* Pt$_{2}$AgZn (space group No. 47): DFT (PBEsol) lowest zone-center optical phonon frequency (negative if imaginary) 76.09 cm^-1
* PtNiGe$_{2}$ (space group No. 31): DFT (PBEsol) ΔE$_{f}$ -0.43 eV per atom
* Bi4OSe5, sheet: r2SCAN meta-GGA (remark: doubtful) ionization potential 5.98 eV
* cubic ZnS, uniaxially strained by +0.8% along [001]: DFT (PBE) volume per atom 20.2 Å³/atom; vs lab value: unstrained ZnS (F-43m): volume = 20.51 Å³/atom (diffraction)
* LuRu3B2 (space group P6/mmm), +3% biaxial strain in the (0001) plane: PET-OMat-S (machine-learned potential) volume per atom 13.5 Å³/atom; vs lab value: unstrained LuRu3B2 (P6/mmm): volume = 12.88 Å³/atom (diffraction)
* WCr$_{3}$N$_{4}$ (space group No. 187), (11-20) plane strained biaxially by -0.8%: SevenNet-0 (machine-learned potential) volume per atom 8.9 Å³/atom
* AgGaSi (space group F-43m): DFT (PBE) a-axis lattice constant 6.125 Å, density 5.946 g/cm3, mean distance to the closest neighbouring atom 2.652 Å
* Mn$_{3}$NiP$_{4}$O$_{16}$ (space group No. 6): r2SCAN meta-GGA largest local magnetic moment (spin contribution) 3.740 μB
* Li$_{2}$TaTe$_{2}$ (space group No. 115): PET-OMat-S (machine-learned potential) (remark: doubtful: it relaxed to a cell whose proportions differ from the given one's by over 8%) volume per atom 25.9 Å³/atom
* BeMnAsCl (space group No. 8), at the lattice parameters of BeMnPCl: DFT-LDA largest local magnetic moment (spin contribution) 4.374 μB
* LaF$_{3}$ (space group No. 164), at 12 GPa: DFT (PBEsol) (remark: without LO-TO splitting) maximum zone-center phonon frequency (no LO-TO splitting) 450 cm^-1
* CdB$_{2}$ZrO$_{6}$ (space group No. 148): rVV10 calculated band-gap energy 3.69 eV